DFT results

1. CaMoSiO5 (C2/c), neutral O vacancy (site 2 of 3), 32-atom cell: HSE03 calculated HOMO-LUMO energy gap ΔE$_{HL}$ 0.770 eV, total magnetic moment per cell 8 Bohr magnetons, largest on-site spin moment 1.218 Bohr magnetons
2. Cs$_{2}$AgCuCl$_{6}$ (#139): PBEsol power reflection coefficient at 589 nm 12.75 %, index of refraction at 589 nm 1.099, extinction coefficient κ (λ = 589 nm) 0.795, index of refraction at 193 nm 2.155, extinction coefficient κ (λ = 193 nm) 0.398
3. Ir2CoNi (I-4m2): MACE-MPA-0 (machine-learned potential) bulk modulus B 288 GPa
4. NiPt (#12): PBEsol (remark: doubtful: it relaxed to a cell whose proportions differ from the given one's by over 8%) N(E) within ~0.4 eV of E$_{F}$ 1.494 states/eV per atom, spin polarisation near the Fermi level -39.09 %, largest on-site spin moment 0.727 Bohr magnetons [experiment: Ni0.5Pt0.5 (alloy, Fm-3m): ordered moment = 0.28 μB (for Ni, magnetic diffuse neutron scattering)]
5. Sn2SiGe (P63mc): AM05 calculated bandgap 0.00 eV
6. Co$_{3}$PtNi$_{2}$ (#12), (110) face, 9.7-Å-thick slab: EAM (force field) surface energy 2.45 J m-2
7. 1T-TiSe$_{2}$: rev-vdW-DF2 V/N 21.5 A^3/atom [experiment: volume = 21.60 Å³/atom (diffraction)]
8. SrZn2P2 (I4/mmm), (101) surface, 11.2 Å film: HISS calculated lowest direct bandgap 2.021 eV [experiment: bulk SrZn2P2 (P-3m1): smallest direct gap = 1.89 eV (powder, diffuse reflectance)]
9. Y$_{2}$Au$_{2}$Pb (#136): PBEsol N(E) within ~0.4 eV of E$_{F}$ 0.491 states/eV per atom
10. Hg$_{2}$SnSiAs$_{4}$ (#82), (100) face, 6.0-Å-thick slab: HISS (remark: doubtful: it includes the strain energy of another functional's geometry) surface energy 0.53 J m-2
11. Ti$_{2}$TaNbC$_{3}$ (#160), (11$\bar{2}$0) face, 6.2-Å-thick slab: HSE06 N(E) within ~0.2 eV of E$_{F}$ 0.354 states/eV per atom
12. Ti$_{3}$Zn$_{2}$O (#213), (001) face, 10.1-Å-thick slab: PBEsol surface energy 2.23 J m-2
13. HBiSe2O6 (Cmc21): rVV10 V/N 17.1 A^3/atom
14. In$_{3}$GaP$_{3}$Sb (#38), neutral phosphorus-on-gallium antisite (PGa), 32-atom simulation cell, with respect to the elemental phases: HSE06 (remark: doubtful: it includes the strain energy of another functional's geometry) defect formation energy 2.61 eV
15. HfAg (#129), (001) face, 6.5-Å-thick slab: HSE06 work function φ 3.96 eV
16. β-GaS (P63/mmc), Cd substituting for Ga, 1 in 16: PBE0 (remark: doubtful) total magnetic moment per cell 1 Bohr magnetons